DFT results

## Pt$_{4}$MoW (P4/mmm), under uniaxial strain of +1.6% in the [001] direction
TPSS results
mean atomic volume: 15.4 Å³ per atom

## Co2C (Pnnm), -1.5% biaxial strain in the (001) plane
HSE06 results
mean atomic volume: 8.5 Å³ per atom
experiment: unstrained Co2C (Pnnm): volume = 9.38 Å³/atom (diffraction)

## HfBi$_{2}$SrO$_{6}$ (R3), P = 9 GPa
r2SCAN results
mean atomic volume: 14.3 Å³ per atom

## Y3PdZn2 (P4/mmm)
HSE06 results
mean atomic volume: 22.6 Å³ per atom